Simulation summary

Q: What does SevenNet-l3i5 (machine-learned potential) give for rhombohedral PbZnSeTe (space group #160) (on the lattice of PbSnSeTe) (remark: without LO-TO splitting)?
A: The highest zone-center phonon frequency is 180 cm-1.

Task: estimate the GGA-PBEsol result for tetragonal Pd2GeSi (space group #99) (+0.75% shear strain between [110] and [001]).
Answer: density of states within about 0.2 eV of the Fermi level 0.243 states/eV per atom, mean Fermi velocity 7.390 10⁵ m/s, energy relative to the unstrained cell 0.197 meV/atom and shear stress 0.564 GPa

Experiment gives unstrained EuH2 (Pnma) a volume of 14.20 Å³/atom (diffraction).
Task: estimate the SevenNet-l3i5+D3(BJ) (machine-learned potential) result for orthorhombic EuH2 (space group #62) (-1.5% biaxial strain in the (001) plane).
Answer: volume 13 Å³/atom

In experiments on FeGe (P213), the net moment is 0.5 μB/atom (on a bulk sample).
Q: What does GGA-PBEsol give for B35 FeGe?
A: The net magnetic moment is 0.6 μB/atom.